Simulation summary

Crystal  Symmetry  System  Method  Remark  Result  experiment
GeSb<sub>2</sub>Se<sub>4</sub>  -  two-dimensional structure  HSE06@PBE  -  calculated min. direct gap 0.761 eV  -
Cu<sub>4</sub>NbTi  Amm2, #38  -  DFT-r2SCAN  -  average volume per atom 13.5 A^3/atom  -
ordered Zr<sub>0.5</sub>Ti<sub>0.5</sub>SiO<sub>4</sub>  Pm, #6  -  B3LYP  -  calculated E<sub>g</sub> 6.29 eV  -
SbAsP<sub>2</sub>  P1, #1  strained +4.5% in shear between [010] and [100]  PBE+D3(BJ)  -  E<sub>strain</sub> 9.699 meV/atom; tangential stress 3.216 GPa  -
Sn<sub>2</sub>AuPd<sub>5</sub>  Amm2, #38  under 4 GPa pressure  SevenNet-0 (machine-learned potential)  -  average volume per atom 16.5 A^3/atom  -
CuMnAs  Pmm2, #25  -  DFT-PBEsol  -  mass per unit volume 7.839 g/cc; mean nearest-neighbour distance 2.442 angstrom; unit cell dimension a 3.625 angstrom; length of lattice vector b 3.742 angstrom; unit-cell parameter c 6.041 angstrom; mean first-shell distance at the Cu site 2.600 angstrom  -
MoSi2-type CuHf<sub>2</sub>  -  +2.4% [001] uniaxial strain, lateral dimensions fixed  DFT-PBEsol  -  average DOS within approximately ±0.2 eV of the Fermi level 0.499 states/eV per atom; average band velocity magnitude at E<sub>F</sub> 4.066 10⁵ m/s; E<sub>strain</sub> 5.362 meV/atom; σ<sub>uniaxial</sub> (tensile > 0) 4.113 GPa  -
WGeSi  Cmcm  -  DFT-PBEsol  -  calculated E<sub>g</sub> 0.00 eV  -
alpha-Si<sub>3</sub>N<sub>4</sub>  P31c, #159  -0.8% biaxial strain parallel to (0001)  DFT-PBEsol  without LO-TO splitting  maximum zone-center phonon frequency (no LO-TO splitting) 1024 cm^-1  unstrained Si3N4 (P31c): highest zone-centre phonon 1034 cm⁻¹ (powder, Raman spectroscopy at room temperature)
Zn<sub>2</sub>PH  P-6m2, #187  keeping the Zn<sub>2</sub>PF lattice  DFT (LDA)  -  calculated E<sub>g</sub> 0.00 eV  -
ordered Ti<sub>0.5</sub>Zr<sub>0.5</sub>N  P4/mmm, #123  under 2 GPa pressure  DFT-PBE  -  calculated E<sub>g</sub> 0.00 eV  -
VO<sub>2</sub>(R)  -  uniaxially strained by +2% along [100]  PET-OMat-S (machine-learned potential)  -  E<sub>strain</sub> 2.352 meV/atom; σ<sub>uniaxial</sub> (tensile > 0) 3.627 GPa  -
NbZrGe<sub>4</sub>  F222, #22  -  DFT-PBEsol  -  average volume per atom 16.7 A^3/atom  -
ReW<sub>3</sub>S<sub>4</sub>Te<sub>4</sub>  Pm, #6  -  DFT-PBEsol  doubtful: it includes the strain energy of another functional's geometry  formation energy -0.33 eV atom⁻¹  -
Ni<sub>2</sub>CN  P4/mmm, #123  -  DFT-PBE  -  mass per unit volume 7.033 g/cc; mean nearest-neighbour distance 2.023 angstrom; unit cell dimension a 2.861 angstrom; unit-cell parameter c 4.136 angstrom; ⟨d⟩ from the Ni site to its 6 NNs 2.038 angstrom  -
ReCu  P4/mmm  -  DFT-PBE  -  bulk modulus B<sub>0</sub> 242 GPa  -